Within vdW-DF3-opt2, CY3 (Immm) is found to have a formation enthalpy of -0.21 eV/atom.

Co6P4Y (P-6m2) was studied in DFT (r2SCAN), where its formation enthalpy equals -0.69 eV/atom.

Within DFT (r2SCAN), Pr3Sn (Pm-3m) is found to have a formation enthalpy of -0.51 eV/atom.

Within rev-vdW-DF2, kawazulite (Bi2SeTe2) is found to have a formation enthalpy of -0.29 eV/atom. Experiment gives Bi2SeTe2 (R-3m) a formation enthalpy of -102 kJ/mol (at 298 K, by electromotive force measurements).

Cu2Se3SiTeZn (Cm) was studied in r²SCAN+rVV10, where its formation enthalpy equals -0.39 eV/atom.

AsLaPd2 (Pnma) was studied in DFT (r2SCAN), where its formation enthalpy equals -1.01 eV/atom.

Hf2N2Ti (P63mc) was studied in DFT (r2SCAN), where its formation enthalpy equals -1.53 eV/atom.

CaGa3LaO7 (Cmm2) was studied in hybrid DFT (HSE06), where its formation enthalpy equals -2.53 eV/atom.

Ni4Sb2Sc (P42/mnm) was studied in DFT (r2SCAN), where its formation enthalpy equals -0.37 eV/atom.

Within DFT (r2SCAN), SnTe5 (P2/m) is found to have a formation enthalpy of -0.04 eV/atom.

Within r²SCAN+D4, Bi2Ge3Se6 (R3m) is found to have a formation enthalpy of -0.26 eV/atom.

Within r²SCAN+rVV10, TaWMo (Fmm2) is found to have a formation enthalpy of -0.08 eV/atom.

K3NpO4(O2) (P21/c) was studied in DFT (r2SCAN), where its formation enthalpy equals -2.07 eV/atom.

O56Pt15RuSc16 (R-3m) was studied in DFT (r2SCAN), where its formation enthalpy equals -2.16 eV/atom.

Within hybrid DFT (HSE06), La2O7SrW (P21/c) is found to have a formation enthalpy of -3.08 eV/atom.

spinel cobalt manganite was studied in r²SCAN+U+rVV10, where its formation enthalpy equals -1.83 eV/atom.

Within DFT (r2SCAN), Co3FeGa4 (P4/mmm) is found to have a formation enthalpy of -0.14 eV/atom.

La3Mo2N6 (I4/mmm) was studied in DFT (r2SCAN), where its formation enthalpy equals -1.26 eV/atom.

Co3In7 (Im-3m) was studied in DFT (r2SCAN), where its formation enthalpy equals 0.04 eV/atom.

Within DFT (r2SCAN), N3Sc2Zr (Immm) is found to have a formation enthalpy of -2.15 eV/atom.

CoCuZr (Cmcm) was studied in DFT (r2SCAN), where its formation enthalpy equals -0.16 eV/atom.

Within DFT (r2SCAN), Fe4IrTa (P3m1) is found to have a formation enthalpy of -0.17 eV/atom.

BaMg2Bi2 (P-3m1) was studied in r²SCANh, where its formation enthalpy equals -0.84 eV/atom.

CoGa8Y2 (P4/mmm) was studied in DFT (r2SCAN), where its formation enthalpy equals -0.48 eV/atom.